DFT results

compound & symmetry & system & measured & theory & result \\
\hline
MgCdHgTe3 & P3m1 & - & - & DFT (PBEsol) & a 4.598 Å; length of lattice vector c 11.19 Å; crystal density 5.837 g/cm^3; average distance from each atom to its closest neighbor 2.803 Å \\
monoclinic Al$_{2}$B$_{4}$N$_{5}$P & Cm, No. 8 & biaxial ε$_{∥}$ = +0.8%, (001) plane & - & rev-vdW-DF2 & a 14.30 Å; lattice parameter b 2.842 Å; length of lattice vector c 9.240 Å; crystal density 2.350 g/cm^3; average distance from each atom to its closest neighbor 1.576 Å; shortest P–X distance (X in the first shell) 1.841 Å \\
rhombohedral CrFeCo$_{4}$Ge$_{2}$ & R-3m, No. 166 & biaxial ε$_{∥}$ = +2%, (0001) plane & - & DFT (PBEsol) & a 4.086 Å; length of lattice vector c 19.38 Å; crystal density 8.692 g/cm^3; average distance from each atom to its closest neighbor 2.412 Å; shortest Ge–X distance (X in the first shell) 2.411 Å; largest Ge–ligand distance in the first coordination shell 2.886 Å \\
monoclinic W$_{3}$Ta$_{5}$ & P2/m, No. 10 & - & - & r2SCAN meta-GGA & a 5.412 Å; lattice parameter b 4.576 Å; length of lattice vector c 5.639 Å; crystal density 17.58 g/cm^3; average distance from each atom to its closest neighbor 2.759 Å; β (conventional cell) 100.0 ° \\
rhombohedral LaNdH$_{6}$ & R-3m, No. 166 & - & - & DFT (PBE) & a 3.866 Å; length of lattice vector c 18.94 Å; crystal density 5.877 g/cm^3; average distance from each atom to its closest neighbor 2.338 Å; shortest H–X distance (X in the first shell) 2.325 Å; largest H–ligand distance in the first coordination shell 2.730 Å \\
delta2-molybdenum mononitride & - & biaxial ε$_{∥}$ = -1.6%, (11-20) plane & unstrained MoN (hexagonal): density 9.18 g/cm³ (theoretical density) & DFT (PBEsol) & a 2.807 Å; length of lattice vector c 5.556 Å; crystal density 9.496 g/cm^3; average distance from each atom to its closest neighbor 2.140 Å; shortest N–X distance (X in the first shell) 2.140 Å; largest N–ligand distance in the first coordination shell 2.145 Å \\
tetragonal sodium lanthanum titanate & P4/mmm, No. 123 & 9 GPa & - & DFT (PBE) & a 3.834 Å; length of lattice vector c 7.767 Å; crystal density 5.143 g/cm^3; average distance from each atom to its closest neighbor 2.067 Å; mean distance d$_{avg}$ of the 6 nearest atoms from the Ti site 1.932 Å \\
orthorhombic zinc silicon nitride & - & biaxial ε$_{∥}$ = +2%, (010) plane & ZnSiN2 (Pna21): a = 5.246, b = 6.28, c = 5.022 Å (powder XRD, on the paper's own axes) & DFT (PBE) & a 5.389 Å; lattice parameter b 6.232 Å; length of lattice vector c 5.174 Å; crystal density 4.644 g/cm^3; average distance from each atom to its closest neighbor 1.837 Å; shortest N–X distance (X in the first shell) 1.757 Å \\